Simulation summary

monoclinic Sc₂Y₂Se₃S (Pm) | r²SCAN (remark: without LO-TO splitting) | highest Γ-point phonon frequency 324 cm⁻¹
trigonal Zn₃CdMg₂Se₆ (P3m1) | MACE-MPA-0 (machine-learned potential) (remark: without LO-TO splitting) | highest Γ-point phonon frequency 261 cm⁻¹
rhombohedral AlN (R3m), -1.6% axial strain in the [0001] direction | r²SCAN (remark: without LO-TO splitting) | highest Γ-point phonon frequency 891 cm⁻¹; vs experiment: AlN (F-43m): highest zone-centre phonon 646 cm⁻¹ (film, infrared spectroscopic ellipsometry)
BAlNAs (R3m) | GGA-PBEsol (remark: without LO-TO splitting) | highest Γ-point phonon frequency 991 cm⁻¹
monoclinic NbTaSc₂O₈ (P2) | GGA-PBEsol (remark: without LO-TO splitting) | highest Γ-point phonon frequency 812 cm⁻¹
tetragonal HfZnCu₂S₄ (I-42m), (001) in-plane biaxial strain of -0.8% | GGA-PBEsol (remark: without LO-TO splitting) | highest Γ-point phonon frequency 370 cm⁻¹
orthorhombic PdTi martensite, (100) in-plane biaxial strain of +1.2% | HSE12 (remark: without LO-TO splitting) | highest Γ-point phonon frequency 235 cm⁻¹
tetragonal ZnSiN₂ (I-42d) | SevenNet-0 (machine-learned potential) (remark: without LO-TO splitting) | highest Γ-point phonon frequency 838 cm⁻¹
rhombohedral ordered Mg₀.₅Cd₀.₅O (R-3m) | r²SCAN (remark: without LO-TO splitting) | highest Γ-point phonon frequency 518 cm⁻¹
hexagonal Cu₂Ni₃La (P6/mmm), (0001) in-plane biaxial strain of +2.4% | r²SCAN (remark: without LO-TO splitting) | highest Γ-point phonon frequency 290 cm⁻¹
SiS2 (P3221), at 3 GPa | PET-OMAD-S (machine-learned potential) (remark: without LO-TO splitting) | highest Γ-point phonon frequency 554 cm⁻¹; vs experiment: SiS2 (bulk chain structure of edge-sharing tetrahedra, Ibam) at ambient pressure: highest zone-centre phonon 630 cm⁻¹ (Raman)
Ba3SnO4 (I4/mmm) | r²SCAN (remark: without LO-TO splitting) | highest Γ-point phonon frequency 495 cm⁻¹
monoclinic HfCaGeO₅ (C2/c), (001) in-plane biaxial strain of +3% | r²SCAN (remark: without LO-TO splitting) | highest Γ-point phonon frequency 854 cm⁻¹
rhombohedral ScKS₂ (R-3m) | GGA-PBEsol (remark: without LO-TO splitting) | highest Γ-point phonon frequency 331 cm⁻¹
hexagonal AlZn₃ (P-6m2) | MACE-MPA-0 (machine-learned potential) (remark: without LO-TO splitting) | highest Γ-point phonon frequency 153 cm⁻¹
trigonal Ga₂CdPt₂ (P-3m1) | HISS (remark: without LO-TO splitting) | highest Γ-point phonon frequency 226 cm⁻¹
tetragonal MoCs₂F₅ (P4/mmm), (001) in-plane biaxial strain of -0.75% | r²SCAN (remark: not the ground state; without LO-TO splitting) | highest Γ-point phonon frequency 505 cm⁻¹
coloradoite (HgTe) | SG4 (remark: without LO-TO splitting) | highest Γ-point phonon frequency 110 cm⁻¹; vs experiment: HgTe (zinc blende, F-43m): highest zone-centre phonon 116 cm⁻¹ (film, 1.5 K, resonant Raman scattering)
Cd4ZnSe2Te3 (R3m) | Stillinger-Weber (force field) (remark: without LO-TO splitting) | highest Γ-point phonon frequency 286 cm⁻¹
orthorhombic CuZr₂P (Amm2) | HSE (remark: without LO-TO splitting) | highest Γ-point phonon frequency 350 cm⁻¹
rhombohedral SnZrHfS₆ (R3) | HSE06+D3(BJ) (remark: without LO-TO splitting) | highest Γ-point phonon frequency 344 cm⁻¹
cubic SrBa₂SO₆ (Fm-3m) | GGA-PBEsol (remark: without LO-TO splitting) | highest Γ-point phonon frequency 742 cm⁻¹
rhombohedral GaBAs₂ (R3m), at 2.5 GPa | HSE (remark: without LO-TO splitting) | highest Γ-point phonon frequency 676 cm⁻¹
trigonal ZrSn₂S₃Se₃ (P3m1), at 2 GPa | rVV10 (remark: without LO-TO splitting) | highest Γ-point phonon frequency 319 cm⁻¹